crystal; space group; experiment; theory; volume [Å³/atom]
lanthanum aluminium oxide; No. 2; LaAlO3 (Pm-3m): volume = 11.08 Å³/atom (diffraction); r2SCANh; 13.5
magnesium selenide; No. 129; -; r²SCAN; 24.9